## Cr<sub>3</sub>S<sub>6</sub>V (No. 44)
DFT-r2SCAN results
density: 3.53 g/cm^3
cohesive energy: 4.31 eV/atom

## Cl<sub>4</sub>Fe<sub>2</sub>O (No. 12)
DFT-r2SCAN results
highest magnetic moment on any atom: 3.44 μB
magnetisation μ<sub>0M</sub>: 0.00 T
magnetic energy difference ΔE = E<sub>other</sub> − E<sub>FM</sub> (lowest-energy other order): -264 meV per magnetic atom

## AuLaO<sub>3</sub> (No. 57)
DFT-r2SCAN results
B<sub>0</sub>: 116 GPa

## ordered inverse spinel dicobalt titanate
r2SCAN+U+rVV10 results
net magnetization: 0.0 μB per atom

## BHf<sub>3</sub>N (No. 11)
DFT-r2SCAN results
density: 12.91 g/cm^3
cohesive energy: 7.22 eV/atom
N(E<sub>F</sub>): 0.484 per eV per atom

## wolframite-type MnMoO4 (P2/c)
PBEsol+DMFT at 600 K results
proportion of states on the magnetic ions at that gap's poorer edge: 1 %

## ZnCrF6 (R-3)
DFT-r2SCAN results
atomic volume: 12 Å³ per atom

## Gd4Ni3 (I-43d)
DFT-PBE results
enthalpy of formation: -0.3 eV/atom

## Cu<sub>2</sub>GeK<sub>2</sub>S<sub>4</sub> (No. 21)
DFT-HSE06 results
computed band gap: 2.5 eV
observed: Cu2GeK2S4 (monoclinic): band gap = 2.3 eV (single crystal)

## cobaltic fluoride (No. 65)
r2SCAN linear response, mean field results
mean-field Néel temperature T_N from linear-response theory: 792 K

## CoOsZr<sub>2</sub> (No. 225)
DFT-r2SCAN results
density: 10.44 g/cm^3
energy relative to competing phases: -20 meV per atom
cohesive energy: 6.55 eV/atom
N(E<sub>F</sub>): 0.38 per eV per atom

## YMn2Ru4Si2 (I4/mmm)
DFT-r2SCAN results
highest magnetic moment on any atom: 3.05 μB
magnetisation μ<sub>0M</sub>: 0.00 T
magnitude of the spin polarization at the Fermi level: 0.0 %
magnetic energy difference ΔE = E<sub>other</sub> − E<sub>FM</sub> (lowest-energy other order): -31.4 meV per magnetic atom

## Li<sub>3</sub>O<sub>8</sub>V<sub>5</sub> (No. 166)
r2SCAN+U results
remark: the magnetic order is undecided
highest magnetic moment on any atom: 2.04 μB
magnetisation μ<sub>0M</sub>: 0.16 T
magnetic energy difference ΔE = E<sub>other</sub> − E<sub>FM</sub> (lowest-energy other order): -126 meV per magnetic atom

## MgVO2(OH)2 (P21/c)
r2SCAN+D3 results
atomic volume: 8 Å³ per atom

## Gd<sub>4</sub>O<sub>9</sub>Pd<sub>2</sub>Rb<sub>2</sub> (No. 12)
DFT-r2SCAN results
net magnetization: 0.0 μB per atom

## Fe<sub>2</sub>O<sub>6</sub>Sb (No. 8)
DFT-r2SCAN results
highest magnetic moment on any atom: 3.81 μB
magnetisation μ<sub>0M</sub>: 0.00 T
magnetic energy difference ΔE = E<sub>other</sub> − E<sub>FM</sub> (lowest-energy other order): -75 meV per magnetic atom

## AuPS<sub>4</sub> (No. 15)
DFT-HSE06 results
computed smallest direct band-gap energy E<sub>g</sub>,dir: 2.48 eV

## BiVO4 (P2/c)
DFT-PBE results
atomic volume: 14 Å³ per atom
observed: BiVO4 (Pbcn): volume = 13.46 Å³/atom (diffraction)

## BeFO<sub>2</sub>Y (No. 20)
DFT-r2SCAN results
net magnetization: 0.0 μB per atom

## AgF<sub>2</sub>Rb (No. 63)
DFT-r2SCAN results
net magnetization: 0.0 μB per atom

## Ba<sub>3</sub>CuN<sub>4</sub>Ta (No. 129)
DFT-r2SCAN results
density: 6.70 g/cm^3
energy relative to competing phases: 184 meV per atom
cohesive energy: 4.98 eV/atom
N(E<sub>F</sub>): 0.31 per eV per atom

## sodium hexachloromolybdate(III) (No. 193)
r2SCAN+rVV10 results
highest magnetic moment on any atom: 2.06 μB
magnetisation μ<sub>0M</sub>: 0.00 T
magnetic energy difference ΔE = E<sub>other</sub> − E<sub>FM</sub> (lowest-energy other order): -2 meV per magnetic atom

## BaCuSe<sub>2</sub> (No. 139)
DFT-r2SCAN results
density: 5.77 g/cm^3
cohesive energy: 3.97 eV/atom

## B<sub>3</sub>Be<sub>2</sub>Ni<sub>2</sub> (No. 15)
DFT-PBE results
computed band gap: 0.0 eV

## B<sub>2</sub>CoLu (No. 62)
DFT-PBE results
enthalpy of formation: -0.6 eV/atom

## B<sub>2</sub>BaO<sub>6</sub>Th (No. 167)
DFT-r2SCAN results
net magnetization: 0.0 μB per atom

## Co<sub>10</sub>FeGe<sub>5</sub>Mn<sub>4</sub> (No. 87)
DFT-r2SCAN results
enthalpy of formation: -0.3 eV/atom

## AgCs<sub>2</sub>P (No. 63)
DFT-PBE results
enthalpy of formation: -0.3 eV/atom

## B<sub>6</sub>CrReSc (No. 51)
DFT-PBE results
net magnetization: 0.2 μB per atom

## CoLuRuSn (No. 216)
DFT-r2SCAN results
density: 11.34 g/cm^3
cohesive energy: 4.99 eV/atom
N(E<sub>F</sub>): 0.20 per eV per atom

## Cl<sub>6</sub>FeLiMn (No. 34)
r2SCAN+U results
atomic volume: 21 Å³ per atom

## tricalcium tungstate (No. 14)
DFT-HSE06 results
computed band gap: 4.7 eV
observed: band gap = 3.6 eV (powder, diffuse reflectance)